Simulation summary

rhombohedral BaLa2Ni in R3m | MACE-MPA-0 (machine-learned potential) | volume per atom 38 Å3/atom
tetragonal SrWO4 in I41/a, using the BaWO4 cell parameters | GGA-PBEsol | calculated smallest direct gap 4.484 eV
γ-TiAl in P4/mmm, +2.4% shear, axes [001] and [110] | PET-OMAD-S (machine-learned potential) | strain energy per atom 3.096 meV per atom | σ_shear 2.618 GPa
tetragonal Cd2AsCl in I-42d | r2SCAN-L | electron effective mass 0.11 m_0
monoclinic Ag4TiTe3S in Cm | r²SCAN | volume per atom 27 Å3/atom
tetragonal EuAgSn3 in I4mm | HISS (remark: without LO-TO splitting) | maximum zone-center phonon frequency (no LO-TO splitting) 181 cm-1
tetragonal RbInS2 in I4/mcm, using the KInS2 cell parameters | LDA | calculated band gap E_g 2.0 eV
rhombohedral KClF6 in R-3, uniaxially strained by +2.25% along [11-20] | r²SCAN | static dielectric constant ε_0 12
rhombohedral Mg3ZnGe2O8 in R-3m | rigid-ion Morse (force field) | K_0 173 GPa
cubic RuPtP in F-43m | GGA-PBEsol | K_0 262 GPa
triclinic AgGaGeSeS3 in P1 | r2SCAN+D3(BJ)-ATM | calculated smallest direct gap 2.322 eV
orthorhombic MgSiPAs in I212121 | PET-MAD-S 1.6 (machine-learned potential) | K_0 66 GPa
trigonal Na2RhO2F in P-3m1 | LDA | electron effective mass 1.30 m_0
trigonal In2Al4N3P3 in P3m1 | MACE-MPA-0 (machine-learned potential) | K_0 101 GPa
tetragonal Hg4SSe2Te in I-42m | Stillinger-Weber (force field) | volume per atom 29 Å3/atom
orthorhombic Nb2PtAl3 in Cmmm | HSE | near-Fermi-level density of states (DOS, window half-width ≈ 0.2 eV) 0.227 states/eV per atom
3R-NbSe2, biaxially strained by +1% in the (0001) plane | r2SCAN+D3(BJ) | lowest zone-centre optic mode frequency (negative when imaginary) 132.2 cm-1
cubic RhSn2 in Fm-3m | HSE (remark: without LO-TO splitting) | maximum zone-center phonon frequency (no LO-TO splitting) 165 cm-1
antiperovskite Sr3PbO in Pm-3m | r²SCAN | volume per atom 28 Å3/atom; vs experimental value: volume 27.32 Å³/atom (diffraction)
tetragonal AgInS2, biaxially strained by -1.5% in the (001) plane | r²SCAN | volume per atom 24 Å3/atom; vs experimental value: unstrained AgInS2 (I-42d): volume 24.16 Å³/atom (diffraction)
Sn2TiSe4Te2 in C2/m, at 1.5 GPa | rVV10 | calculated band gap E_g 0.0 eV
cubic Fe3PdC in Pm-3m | SCAN | total magnetic moment per atom 1.7 Bohr magnetons per atom
cubic NiPt3Al8 in Pm-3m | optB88-vdW | heat of formation -0.8 eV/atom
tetragonal Ge13C in I-4m2 | GGA-PBEsol | near-Fermi-level density of states (DOS, window half-width ≈ 0.4 eV) 0.107 states/eV per atom | Hill shear modulus 47.22 GPa | modulus of elasticity (Hill average) 116.9 GPa | C11 137.4 GPa | C12 36.75 GPa | C13 50.14 GPa
BaSr2S3 in Immm | SevenNet-l3i5 (machine-learned potential) | lowest zone-centre optic mode frequency (negative when imaginary) -71.51 cm-1
rhombohedral CsAcSeTe in R3m, uniaxially strained by -1.6% along [0001] | HSE | calculated smallest direct gap 3.069 eV | strain energy per atom 1.182 meV per atom | uniaxial stress σ (positive in tension) -0.553 GPa
rhombohedral AuGaS2 in R-3m | MACE-MPA-0 (machine-learned potential) | C44 14.64 GPa | polycrystalline Poisson's ratio ν (Hill average) 0.353
orthorhombic ZnRuGa in Cmcm | WC | calculated band gap E_g 0.0 eV
tetragonal AuCl in I41/amd, biaxially strained by +1.5% in the (001) plane | SCAN | calculated smallest direct gap 2.009 eV
tetragonal CuZn2AlS4 in I-4 | B3PW91 | calculated band gap E_g 3.3 eV
rhombohedral MoSTe in R3m | GW (G0W0 from r2SCAN) | calculated smallest direct gap 1.828 eV
TiTaCu2 in P2/m | HISS | volume per atom 15 Å3/atom